Relaxed structures from a DFT study of Pt on Si's site in SiC (F-43m)

They can include metastable forms, forms that only their symmetry keeps from distorting, and reference structures, such as a clean host or a free molecule. Many lattices were held, and may come from another functional.

A supercell with the defect (32 C, 1 Pt and 31 Si atoms, charge +1, net moment 1 μB), relaxed in r2SCAN:
64
Lattice="0 8.7081 0 -8.7081 0 0 0 0 8.7081" pbc="T T T"
Si -4.354 0 0
Pt 0 0 0
Si -2.203 2.203 0.02
Si -4.354 4.354 0
Si 0 4.354 0
Si -6.505 6.505 0.02
C -3.271 1.091 1.091
C -5.433 3.275 1.094
C -1.091 3.271 1.091
C -7.618 5.437 1.091
C -3.275 5.434 1.094
C -5.437 7.618 1.091
C -7.536 1.173 1.173
C -1.172 7.536 1.173
Si -2.203 0.02 2.203
Si -4.355 2.182 2.181
Si -0.019 2.203 2.203
Si -6.527 4.354 2.181
Si -2.181 4.355 2.181
Si -8.689 6.506 2.203
Si -4.353 6.527 2.181
Si -6.505 8.689 2.203
C -5.433 1.094 3.275
C -1.091 1.091 3.271
C -7.614 3.275 3.275
C -3.267 3.267 3.267
C -5.441 5.442 3.267
C -1.094 5.434 3.275
C -7.618 7.618 3.271
C -3.275 7.615 3.275
Si -4.354 0 4.354
Si 0 0 4.354
Si -6.527 2.182 4.354
Si -2.181 2.182 4.355
Si -4.354 4.354 4.354
Si 0 4.354 4.354
Si -6.527 6.527 4.355
Si -2.181 6.527 4.354
C -7.618 1.091 5.437
C -3.275 1.094 5.434
C -5.441 3.267 5.442
C -1.094 3.275 5.434
C -7.614 5.434 5.434
C -3.267 5.442 5.442
C -5.433 7.615 5.434
C -1.091 7.618 5.437
Si -6.505 0.02 6.505
Si -8.689 2.203 6.505
Si -4.353 2.182 6.527
Si -6.527 4.355 6.527
Si -2.181 4.354 6.527
Si -4.355 6.527 6.527
Si -0.019 6.505 6.505
Si -2.203 8.689 6.505
C -1.172 1.173 7.536
C -7.536 7.536 7.536
C -5.437 1.091 7.618
C -7.618 3.271 7.618
C -3.275 3.275 7.615
C -5.433 5.434 7.615
C -1.091 5.437 7.618
C -3.271 7.618 7.618
Si -6.505 2.203 8.689
Si -2.203 6.505 8.689

A supercell with the defect (108 C, 1 Pt and 107 Si atoms, charge +1, net moment 1 μB), relaxed in r2SCAN:
216
Lattice="0 13.0622 0 -13.0622 0 0 0 0 13.0622" pbc="T T T"
Si -6.53 2.179 -0.001
Si -2.204 2.202 0.024
Si -4.361 4.361 0.005
Si -10.883 6.532 -0.001
Si -6.532 6.531 0.002
Si -2.179 6.531 0
Si -8.701 8.701 0.005
Si -4.367 8.696 0.001
Si -0.002 8.703 0.002
Si -10.86 10.858 0.024
Si -6.531 10.883 0
Si -2.212 10.85 -0.001
Si -4.36 13.061 0.002
Pt -0.01 13.052 0.01
C -7.619 1.089 1.089
C -3.27 1.086 1.095
C -11.886 1.176 1.146
C -9.781 3.281 1.088
C -5.444 3.266 1.09
C -1.091 3.272 1.091
C -11.974 5.443 1.089
C -7.617 5.445 1.089
C -3.268 5.444 1.09
C -9.796 7.618 1.09
C -5.449 7.614 1.091
C -1.09 7.619 1.09
C -11.976 9.792 1.095
C -7.618 9.794 1.09
C -3.288 9.775 1.096
C -9.79 11.972 1.091
C -5.444 11.972 1.09
C -1.196 11.866 1.196
Si -6.531 0 2.179
Si -2.212 0.001 2.212
Si -8.702 2.182 2.175
Si -4.362 2.18 2.184
Si -0.024 2.202 2.204
Si -10.88 4.361 2.175
Si -6.532 4.357 2.179
Si -2.184 4.363 2.184
Si -8.706 6.531 2.179
Si -4.358 6.53 2.18
Si 0 6.531 2.179
Si -10.882 8.701 2.184
Si -6.532 8.704 2.18
Si -2.183 8.699 2.183
Si -8.7 10.879 2.184
Si -4.364 10.879 2.183
Si 0.001 10.85 2.212
Si -10.86 13.038 2.204
C -9.789 1.095 3.273
C -5.446 1.088 3.269
C -1.095 1.086 3.271
C -11.968 3.274 3.273
C -7.619 3.267 3.267
C -3.267 3.266 3.267
C -9.795 5.443 3.267
C -5.444 5.442 3.268
C -1.09 5.444 3.268
C -11.974 7.617 3.269
C -7.621 7.618 3.268
C -3.27 7.615 3.27
C -9.796 9.795 3.267
C -5.448 9.792 3.27
C -1.096 9.775 3.288
C -11.976 11.968 3.271
C -7.618 11.972 3.268
C -3.288 11.966 3.288
Si -4.367 0 4.367
Si -10.883 2.179 4.361
Si -6.531 2.179 4.355
Si -2.184 2.18 4.362
Si -8.707 4.356 4.354
Si -4.357 4.356 4.357
Si -0.005 4.361 4.361
Si -10.883 6.531 4.355
Si -6.532 6.53 4.356
Si -2.18 6.53 4.359
Si -8.707 8.706 4.357
Si -4.358 8.705 4.358
Si -0.001 8.696 4.367
Si -10.882 10.879 4.362
Si -6.532 10.882 4.359
Si -2.183 10.879 4.364
Si -8.701 13.058 4.361
Si -0.002 13.061 4.36
C -11.974 1.088 5.442
C -7.618 1.09 5.444
C -3.269 1.088 5.446
C -9.795 3.267 5.442
C -5.443 3.266 5.443
C -1.09 3.266 5.444
C -11.972 5.444 5.444
C -7.62 5.442 5.443
C -3.267 5.442 5.444
C -9.796 7.619 5.443
C -5.445 7.618 5.445
C -1.091 7.614 5.449
C -11.974 9.793 5.446
C -7.621 9.795 5.444
C -3.27 9.792 5.448
C -9.796 11.972 5.444
C -5.449 11.971 5.449
C -1.09 11.972 5.444
Si -10.883 0.001 6.53
Si -2.179 0 6.531
Si -8.705 2.18 6.529
Si -4.355 2.179 6.531
Si 0.001 2.179 6.53
Si -10.882 4.357 6.529
Si -6.531 4.356 6.531
Si -2.179 4.357 6.532
Si -8.707 6.532 6.531
Si -4.356 6.53 6.532
Si -0.002 6.531 6.532
Si -10.883 8.707 6.531
Si -6.532 8.706 6.532
Si -2.18 8.704 6.532
Si -8.706 10.884 6.532
Si -4.358 10.882 6.532
Si 0 10.883 6.531
Si -6.532 13.06 6.532
C -9.793 1.09 7.615
C -5.444 1.09 7.618
C -1.089 1.089 7.619
C -11.972 3.269 7.615
C -7.618 3.267 7.618
C -3.266 3.267 7.619
C -9.795 5.444 7.618
C -5.443 5.442 7.62
C -1.089 5.445 7.617
C -11.972 7.619 7.618
C -7.62 7.619 7.62
C -3.267 7.618 7.621
C -9.795 9.796 7.619
C -5.444 9.795 7.621
C -1.09 9.794 7.618
C -11.974 11.974 7.619
C -7.617 11.973 7.617
C -3.268 11.972 7.618
Si -13.06 0.002 8.701
Si -8.697 0.004 8.697
Si -10.877 2.185 8.696
Si -6.529 2.18 8.705
Si -2.175 2.182 8.702
Si -13.058 4.365 8.697
Si -8.704 4.358 8.705
Si -4.354 4.356 8.707
Si -10.882 6.533 8.705
Si -6.531 6.532 8.707
Si -2.179 6.531 8.706
Si -8.707 8.708 8.707
Si -4.357 8.706 8.707
Si -0.005 8.701 8.701
Si -10.88 10.888 8.702
Si -6.532 10.884 8.706
Si -2.184 10.879 8.7
Si -4.361 13.058 8.701
C -11.968 1.094 9.785
C -7.615 1.09 9.793
C -3.273 1.095 9.789
C -9.793 3.269 9.793
C -5.442 3.267 9.795
C -1.088 3.281 9.781
C -11.972 5.447 9.793
C -7.618 5.444 9.795
C -3.266 5.443 9.795
C -9.795 7.62 9.795
C -5.443 7.619 9.796
C -1.09 7.618 9.796
C -11.968 9.789 9.789
C -7.619 9.796 9.795
C -3.267 9.795 9.796
C -9.781 11.974 9.781
C -5.444 11.972 9.796
C -1.091 11.972 9.79
Si -10.853 0.027 10.853
Si -6.53 0.001 10.883
Si -13.035 2.21 10.853
Si -8.696 2.185 10.877
Si -4.361 2.179 10.884
Si -10.877 4.367 10.877
Si -6.529 4.357 10.882
Si -2.175 4.361 10.88
Si -8.705 6.533 10.882
Si -4.355 6.531 10.883
Si 0.001 6.532 10.883
Si -10.883 8.701 10.884
Si -6.531 8.707 10.883
Si -2.184 8.701 10.882
Si -8.702 10.888 10.88
Si -4.362 10.879 10.882
Si -0.024 10.858 10.86
Si -2.204 13.038 10.86
C -1.146 1.176 11.886
C -11.886 11.917 11.886
C -9.785 1.094 11.968
C -5.442 1.088 11.974
C -11.968 3.278 11.968
C -7.615 3.269 11.972
C -3.273 3.274 11.968
C -9.793 5.447 11.972
C -5.444 5.444 11.972
C -1.089 5.443 11.974
C -11.974 7.62 11.974
C -7.618 7.619 11.972
C -3.269 7.617 11.974
C -9.789 9.789 11.968
C -5.446 9.793 11.974
C -1.095 9.792 11.976
C -7.619 11.974 11.974
C -3.27 11.968 11.976
Si -10.853 2.21 13.035
Si -8.701 0.002 13.06
Si -13.06 4.361 13.06
Si -8.697 4.365 13.058

A supercell with the defect (32 C, 1 Pt and 31 Si atoms, charge +1, net moment 1 μB), relaxed in HSE06 with r2SCAN's correction to the forces for the k-mesh:
64
Lattice="0 8.6873 0 -8.6873 0 0 0 0 8.6873" pbc="T T T"
Si -4.343 0 0
Si -2.197 2.198 0.02
Si 0 4.344 0
Si -6.489 6.491 0.02
Pt -0.007 8.68 0.007
C -3.265 1.086 1.09
C -5.423 3.264 1.093
C -1.09 3.262 1.09
C -7.601 5.423 1.09
C -3.27 5.418 1.093
C -5.425 7.598 1.09
C -7.525 1.163 1.163
C -1.173 7.515 1.173
Si -2.2 0.02 2.2
Si -4.345 2.176 2.176
Si -0.02 2.198 2.197
Si -6.511 4.343 2.176
Si -2.176 4.344 2.177
Si -8.667 6.488 2.2
Si -4.344 6.511 2.177
Si -6.489 8.668 2.197
C -5.424 1.089 3.267
C -1.09 1.086 3.265
C -7.598 3.264 3.267
C -3.261 3.257 3.261
C -5.431 5.427 3.261
C -1.093 5.418 3.27
C -7.601 7.598 3.265
C -3.27 7.595 3.27
Si -4.344 0.002 4.345
Si 0 0 4.344
Si -6.511 2.177 4.342
Si -2.176 2.176 4.345
Si -8.686 4.343 4.345
Si -4.344 4.344 4.344
Si -6.511 6.512 4.345
Si -2.176 6.511 4.344
C -7.601 1.087 5.425
C -3.267 1.089 5.424
C -5.43 3.257 5.431
C -1.092 3.264 5.423
C -7.598 5.42 5.424
C -3.261 5.427 5.431
C -5.423 7.595 5.423
C -1.09 7.598 5.426
Si -6.489 0.022 6.489
Si -8.666 2.199 6.489
Si -4.342 2.177 6.511
Si -6.511 4.346 6.511
Si -2.176 4.343 6.512
Si -4.345 6.512 6.512
Si -0.02 6.491 6.49
Si -2.197 8.668 6.49
C -1.163 1.163 7.525
C -7.524 7.525 7.525
C -5.425 1.087 7.601
C -7.601 3.263 7.601
C -3.267 3.264 7.599
C -5.423 5.42 7.599
C -1.09 5.423 7.601
C -3.265 7.598 7.601
Si -6.489 2.199 8.666
Si -4.344 4.343 8.686
Si -2.2 6.488 8.668

A supercell with the defect (32 C, 1 Pt and 31 Si atoms, charge +1, net moment 1 μB), relaxed in PBEsol with r2SCAN's correction to the forces for the k-mesh:
64
Lattice="0 8.7165 0 -8.7165 0 0 0 0 8.7165" pbc="T T T"
Si -4.359 0 0
Si -2.203 2.203 0.02
Si -4.358 4.359 0.001
Si 0 4.358 0
Si -6.513 6.514 0.02
Pt -0.005 8.711 0.005
C -3.277 1.09 1.093
C -5.442 3.275 1.097
C -1.093 3.274 1.094
C -7.626 5.439 1.093
C -3.278 5.439 1.097
C -5.443 7.623 1.094
C -7.552 1.165 1.171
C -1.165 7.551 1.166
Si -2.204 0.025 2.204
Si -4.36 2.183 2.184
Si -0.02 2.203 2.203
Si -6.533 4.357 2.184
Si -2.183 4.36 2.183
Si -8.692 6.513 2.204
Si -4.357 6.534 2.183
Si -6.513 8.697 2.203
C -5.441 1.093 3.28
C -1.093 1.09 3.278
C -7.624 3.276 3.28
C -3.271 3.269 3.272
C -5.448 5.445 3.272
C -1.097 5.439 3.278
C -7.627 7.624 3.278
C -3.278 7.62 3.278
Si -4.358 -0.001 4.358
Si 0 0 4.359
Si -6.534 2.183 4.358
Si -2.183 2.183 4.36
Si -4.358 4.359 4.358
Si -0.001 4.359 4.358
Si -6.533 6.534 4.36
Si -2.183 6.534 4.357
C -7.627 1.089 5.444
C -3.28 1.093 5.441
C -5.449 3.268 5.449
C -1.097 3.275 5.442
C -7.624 5.437 5.441
C -3.271 5.445 5.448
C -5.442 7.62 5.442
C -1.093 7.623 5.443
Si -6.514 0.02 6.515
Si -8.697 2.202 6.515
Si -4.358 2.183 6.534
Si -6.534 4.359 6.534
Si -2.183 4.357 6.534
Si -4.36 6.534 6.534
Si -0.02 6.514 6.514
Si -2.203 8.697 6.514
C -5.444 1.089 7.628
C -1.171 1.165 7.552
C -7.627 3.273 7.628
C -3.28 3.276 7.624
C -5.441 5.437 7.624
C -1.093 5.439 7.627
C -7.552 7.546 7.552
C -3.278 7.624 7.627
Si -6.514 2.202 8.697
Si -2.204 6.513 8.692
